DFT results

Compound, Symmetry, System, expt., Functional, Remark, Result
TaCoSi, F-43m, "Zr substituting for Ta, 1 in 8", -, r²SCAN, -, substitution energy 0.36 eV
Pd7GaAs2, I4/mmm, -, -, r²SCAN, -, density of states within about 0.2 eV of the Fermi level 0.361 states/eV per atom
β-GaSe, P63/mmc, "Bi substituting for Se, 1 in 16", undoped GaSe (P63/mmc): band gap 2.0 eV, HSE06+D3(BJ), doubtful, calculated widest gap near the Fermi level 1.530 eV; net spin moment of the cell 0.000 μB; largest spin moment on one atom 0.000 μB
VGa2Al8, P-1, "Tl substituting for Ga, 1 in 6", -, r²SCAN, -, lattice constant a 3.848 Å; lattice constant b 6.591 Å; lattice constant c 7.368 Å; mean distance from the doped site to its 12 nearest neighbours 2.954 Å; change in volume per atom 2.327 %
trigonal AuAgIn, P3m1, "Zn-for-In substitution (site 4 of 4), 1 in every 16 substituted", -, LDA, doubtful: it includes the strain energy of another functional's geometry, substitution energy -0.16 eV
rhombohedral Li2PbGeCl6, R3, "Zn-for-Li substitution (site 1 of 2), 1 in every 6 substituted", -, DD-r2SCANH, -, calculated widest gap near the Fermi level 3.025 eV; calculated gap between filled and empty levels 2.347 eV; net spin moment of the cell 1 μB; largest spin moment on one atom 0.406 μB
hexagonal ScGaO3, P6_3/mmc, -, -, PBEsol, -, formation energy -2.54 eV/atom
ZrTiN, C2/m, "(001) surface, 19.7 Å film", -, PBEsol, -, work function 3.67 eV
Sc2ZrGa2, -, "(101)-cut slab, film thickness ~12 Å, plane indexed on the ordered lattice", -, r²SCAN, -, density of states within about 0.2 eV of the Fermi level 1.011 states/eV per atom
monoclinic Hg7ZnAsTe7, Cm, distant dopant pair, -, r²SCAN, doubtful: the reference from which the result counts may be unsound, interaction energy of the pair (negative for attraction) 0.004 eV
hexagonal HfIrGe, P6_3mc, "neutral Ir vacancy, 36-atom simulation cell", -, r²SCAN, -, density of states within about 0.4 eV of the Fermi level 0.501 states/eV per atom
orthorhombic Ti7WSn2C4P2, Aem2, distant dopant pair, -, HSE06, -, density of states within about 0.4 eV of the Fermi level 0.328 states/eV per atom
tetragonal MgInAlSe4, I-4, "Ge-for-Al substitution, 1 in every 8 substituted", -, N12, "doubtful: the moment doesn't fit the electron count, so bands are partly filled on this k-mesh", net spin moment of the cell 0.751 μB; largest spin moment on one atom 0.115 μB
tetragonal Pb3Sn2SeTe4(001) slab, I4/mmm, 15.8 Å thin film, -, HSE06, -, calculated band gap 0.68 eV
In3Se4, -, "neutral Se vacancy (6-fold site) in a sheet, 28-atom simulation cell", -, BLYP, doubtful, work function 5.01 eV
WFe3Si2, P4/mmm, -, -, GAM, -, volume 11.0 Å³/atom
tetragonal Ge3Si2, I4_1/amd, -, -, PBEsol, -, volume 21.6 Å³/atom
tetragonal Sc4As2PSe, P4/mmm, -, -, AM05, doubtful: it includes the strain energy of another functional's geometry, energy of mixing from Sc4As3Se and Sc4P3Se in the Pm-3m structure 6.512 meV/atom
TiPt3CuAg, Pm, -, -, HSE06, -, calculated band gap 0.00 eV
tetragonal Na2NiH4, I4/mmm, -, -, r2SCAN+rVV10, -, density of states within about 0.4 eV of the Fermi level 0.152 states/eV per atom
monoclinic HfZr2Pt2Se10, C2/m, -, -, rev-vdW-DF2, -, formation energy -0.94 eV/atom
VSe5, Cmcm, "sheet, 2 layers", -, LDA, -, spin polarisation near the Fermi level 65.28 %; largest spin moment on one atom 1.006 μB
tetragonal Mo3Cr(110) slab, P4/mmm, 4.3 Å thin film, -, PET-OMat-S (machine-learned potential), -, surface energy 2.63 J/m2
Mo6BiSe8, R-3, -, -, vdW-DF3-opt2, -, density of states within about 0.4 eV of the Fermi level 0.412 states/eV per atom
tetragonal SrLa4Te5(100) slab, I4/mmm, 4.5 Å thin film, -, HSEsol, -, density of states within about 0.2 eV of the Fermi level 0.820 states/eV per atom
Zr2Sn3S3Se7, P1, "neutral Se vacancy (site 4 of 7), 30-atom cell, from the pure elements", -, r2SCAN+rVV10+SOC, doubtful: it includes the strain energy of another functional's geometry, formation energy 1.26 eV
tetragonal Ba2Ca2As2O, I4/mmm, "neutral As vacancy, 35-atom simulation cell", -, HSE06, -, calculated widest gap near the Fermi level 0.709 eV; calculated gap between filled and empty levels 0.000 eV
monoclinic calcium orthosilicate(010) slab, C2/c, 11.0 Å thin film, -, HISS, -, calculated smallest direct gap 5.974 eV
rhombohedral beta-CuCNS, -, "Mn-for-Cu substitution, 1 in every 8 substituted", -, r²SCAN, -, substitution energy 0.62 eV
orthorhombic CaTi2O4, Cmcm, "Ba-for-Ca substitution, doped with 25% barium", -, HSE06, doubtful: the cell isn't fully relaxed, density of states within about 0.4 eV of the Fermi level 0.038 states/eV per atom
orthorhombic Ti3B3N(001) slab, Cmcm, 4.5 Å thin film, -, r2SCAN+D3(BJ)-ATM, -, density of states within about 0.2 eV of the Fermi level 0.511 states/eV per atom
monoclinic TaV5C4(100) slab, C2/m, 6.1 Å thin film, -, r²SCAN, -, calculated band gap 0.00 eV